When Al2O3 (space group R3m) (-1% biaxial strain in the (0001) plane) is calculated with DFT (PBE), the frequency of the lowest Γ-point optical mode (negative values denote imaginary frequencies) is 220.9 cm-1. We ran vdW-DF-cx on SnZnSe2 (space group No. 99) (at the lattice parameters of SnZnS2) and found that its frequency of the lowest Γ-point optical mode (negative values denote imaginary frequencies) is -100.1 cm-1. We ran MACE-MPA-0 (machine-learned potential) on TaMoN2 (space group No. 194) and found that its frequency of the lowest Γ-point optical mode (negative values denote imaginary frequencies) is 81.07 cm-1. We ran PET-OMat-S (machine-learned potential) on AgCu2Al (space group No. 187) and found that its frequency of the lowest Γ-point optical mode (negative values denote imaginary frequencies) is 62.37 cm-1. We ran DFT (PBEsol) on vacancy-ordered double perovskite Cs2PdBr6 (space group Fm-3m) and found that its frequency of the lowest Γ-point optical mode (negative values denote imaginary frequencies) is 43.14 cm-1. When TlInS2-II is calculated with DFT (LDA), the frequency of the lowest Γ-point optical mode (negative values denote imaginary frequencies) is 48.87 cm-1. When HgAg3 (space group Pm-3m) is calculated with DFT (LDA), the frequency of the lowest Γ-point optical mode (negative values denote imaginary frequencies) is 92.14 cm-1. We ran DFT (PBEsol) on BaAgBi (space group No. 194) (P = 1 GPa) and found that its frequency of the lowest Γ-point optical mode (negative values denote imaginary frequencies) is 27.62 cm-1. We ran GFN1-xTB (tight binding) on WMoSe4 (space group P-6m2) (+3.6% biaxial strain in the (0001) plane) and found that its frequency of the lowest Γ-point optical mode (negative values denote imaginary frequencies) is 15.92 cm-1. When Cu3Au-type AuAg3 is calculated with CHGNet 0.3.0 (machine-learned potential), the frequency of the lowest Γ-point optical mode (negative values denote imaginary frequencies) is 67.63 cm-1. We ran SevenNet-l3i5 (machine-learned potential) on MnFe2Co8Ni (space group No. 35) and found that its frequency of the lowest Γ-point optical mode (negative values denote imaginary frequencies) is 100.3 cm-1. When Cu2InGaO4 (space group P-3m1) (+3.38% shear strain between [1-100] and [0001]) is calculated with SevenNet-l3i5 (machine-learned potential), the frequency of the lowest Γ-point optical mode (negative values denote imaginary frequencies) is 45.95 cm-1. When HfN (space group No. 194) is calculated with MACE-MPA-0 (machine-learned potential), the frequency of the lowest Γ-point optical mode (negative values denote imaginary frequencies) is 80.18 cm-1. We ran DFT (PBE) on ordered Ge0.75Si0.25 (space group No. 160) (under biaxial strain of +2.4% in the (11-20) plane, other dimensions fixed) and found that its frequency of the lowest Γ-point optical mode (negative values denote imaginary frequencies) is 71.74 cm-1. We ran PET-OMat-S (machine-learned potential) on BaBiO2Cl (space group No. 63) and found that its frequency of the lowest Γ-point optical mode (negative values denote imaginary frequencies) is 67.23 cm-1. We ran GFN1-xTB (tight binding) on ordered Ge0.25Si0.75 (space group No. 115) (biaxially strained by +1.5% in the (100) plane) and found that its frequency of the lowest Γ-point optical mode (negative values denote imaginary frequencies) is 104.7 cm-1. We ran PBE+D3(BJ) on NaH2N (space group No. 138) and found that its frequency of the lowest Γ-point optical mode (negative values denote imaginary frequencies) is 99.72 cm-1, its orientationally averaged electronic relative permittivity εr,∞ is 2.950, its isotropically averaged refractive index n(λ → ∞) is 1.718 and its birefringence (ne − no) is -0.112. When ordered Ba0.5Sr0.5Al4 (space group No. 65) is calculated with DFT (PBEsol), the frequency of the lowest Γ-point optical mode (negative values denote imaginary frequencies) is 64.80 cm-1. We ran GFN1-xTB (tight binding) on hexagonal-diamond Ge (space group P63/mmc) (+1% uniaxial strain along [11-20]) and found that its frequency of the lowest Γ-point optical mode (negative values denote imaginary frequencies) is 49.12 cm-1. We ran PET-OMat-S (machine-learned potential) on MgZnPI (space group No. 156) (biaxially strained by +1.6% in the (0001) plane) and found that its frequency of the lowest Γ-point optical mode (negative values denote imaginary frequencies) is 42.83 cm-1. When scheelite-type KTcO4 (space group I41/a) (at 12 GPa) is calculated with DFT (r2SCAN), the frequency of the lowest Γ-point optical mode (negative values denote imaginary frequencies) is 85.74 cm-1. We ran CHGNet 0.3.0 (machine-learned potential) on HfZrO4 (space group P-4m2) (at 16 GPa) and found that its frequency of the lowest Γ-point optical mode (negative values denote imaginary frequencies) is 123.4 cm-1. When SiC7 (space group P-43m) (+2.4% biaxial strain in the (001) plane) is calculated with GFN1-xTB (tight binding), the frequency of the lowest Γ-point optical mode (negative values denote imaginary frequencies) is 481.7 cm-1. We ran DFT (PBEsol) on thortveitite-type In2Ge2O7 (space group C2/m) (+1% uniaxial strain along [001], other dimensions held) and found that its frequency of the lowest Γ-point optical mode (negative values denote imaginary frequencies) is -57.84 cm-1. When a sheet of Sb2S3 is calculated with DFT (PBEsol), the frequency of the lowest Γ-point optical mode (negative values denote imaginary frequencies) is 55.73 cm-1. When LiIn3As2Se2 (space group No. 115) is calculated with PET-OMAD-S (machine-learned potential), the frequency of the lowest Γ-point optical mode (negative values denote imaginary frequencies) is 40.39 cm-1. We ran DFT (PBE) on gamma-MgH2 (space group No. 60) (under biaxial strain of +2% in the (001) plane, other dimensions fixed) and found that its frequency of the lowest Γ-point optical mode (negative values denote imaginary frequencies) is 169.4 cm-1, its orientationally averaged electronic relative permittivity εr,∞ is 3.999 and its isotropically averaged refractive index n(λ → ∞) is 2.000. Experimentally, unstrained MgH2 (alpha, rutile type, P42/mnm) has a refractive index of 1.96 (at 589.3 nm, along c, optical measurement). When MgGa2GeN4 (space group No. 82) (biaxially strained by +0.75% in the (001) plane) is calculated with PET-OMat-S (machine-learned potential), the frequency of the lowest Γ-point optical mode (negative values denote imaginary frequencies) is 197.7 cm-1. When GaAl2N2As (space group No. 44) is calculated with PET-OMat-S (machine-learned potential), the frequency of the lowest Γ-point optical mode (negative values denote imaginary frequencies) is 137.8 cm-1. We ran rigid-ion Morse (force field) on Mg2TiGeO6 (space group No. 146) and found that its frequency of the lowest Γ-point optical mode (negative values denote imaginary frequencies) is 208.3 cm-1. We ran PET-OMAD-S (machine-learned potential) on Na4AuTl3 (space group No. 115) and found that its frequency of the lowest Γ-point optical mode (negative values denote imaginary frequencies) is 23.19 cm-1. We ran DFT (PBE) on CsKPtCl3Br3 (space group R3m) and found that its frequency of the lowest Γ-point optical mode (negative values denote imaginary frequencies) is 11.77 cm-1 and its orientationally averaged electronic relative permittivity εr,∞ is 3.292.